CuTeCl (Pm) by r2SCAN+rVV10 → atomic volume 24.3 Å³ per atom
Mn2Rh5AlB2 (P4/mbm) by DFT (r2SCAN) → atomic volume 12.4 Å³ per atom
Ti4As3 (I-43d) by DFT (PBE) → atomic volume 16.2 Å³ per atom
Cu2BeSiSe4 (I-42m) by DFT (r2SCAN) → atomic volume 19.7 Å³ per atom
LaMnGa3 (I-4m2) by DFT (r2SCAN) → atomic volume 20.0 Å³ per atom
K3Sc(O2)3 (P6_3/m) by DFT (r2SCAN) → atomic volume 17.8 Å³ per atom
HfZrAs2Br2 (Pmm2) by r2SCAN+rVV10 → atomic volume 26.4 Å³ per atom
Li6BBiN2 (Cmmm) by DFT (r2SCAN) → atomic volume 13.4 Å³ per atom
GeAs4Te4 (P-3m1) by r2SCAN+rVV10 → atomic volume 26.4 Å³ per atom
Cd(OH)Cl (cadmium chloride hydroxide) (P6_3mc) by r2SCAN+D4 → atomic volume 14.8 Å³ per atom; vs experimental value: volume 14.87 Å³/atom (diffraction)
Sn5O6 (P21/c) by r2SCAN+rVV10 → atomic volume 17.2 Å³ per atom
AcFeO3 (Imma) by r2SCAN+U → atomic volume 12.7 Å³ per atom
Cs2O (P21/c) by r2SCAN+rVV10 → atomic volume 30.9 Å³ per atom; vs experimental value: Cs2O (R-3m): volume 33.10 Å³/atom (diffraction)
Ta2BSe2 (P6_3/mmc) by r2SCAN+rVV10 → atomic volume 18.5 Å³ per atom
YFe2Co2 (I4/mmm) by DFT (PBE) → atomic volume 15.1 Å³ per atom
L10 MnIr (P4/mmm) by DFT (r2SCAN) → atomic volume 13.6 Å³ per atom; vs experimental value: volume 13.53 Å³/atom (diffraction)
Rb2NaGdCl6 (Fm-3m) by r2SCAN+rVV10 → atomic volume 29.8 Å³ per atom
GdGaO3 (Pnma) by DFT (r2SCAN) → atomic volume 11.2 Å³ per atom
(CNCl)(CCl4) (P3m1) by r2SCAN+D4 → atomic volume 27.4 Å³ per atom
Ag5Fe3Al2S10 (Pm) by DFT (r2SCAN) → atomic volume 21.0 Å³ per atom
(H3O)MgF3·6H2O (R3) by r2SCAN+D3 → atomic volume 8.2 Å³ per atom
Li4Rh7As6 (Im-3m) by DFT (PBE) → atomic volume 15.2 Å³ per atom
PbSnO3 (lead metastannate) (Pnma) by DFT (r2SCAN) → atomic volume 14.8 Å³ per atom; vs experimental value: PbSnO3 (Fd-3m): volume 15.39 Å³/atom (diffraction)
Hf2Os2Ir4B (Imm2) by DFT (r2SCAN) → atomic volume 14.5 Å³ per atom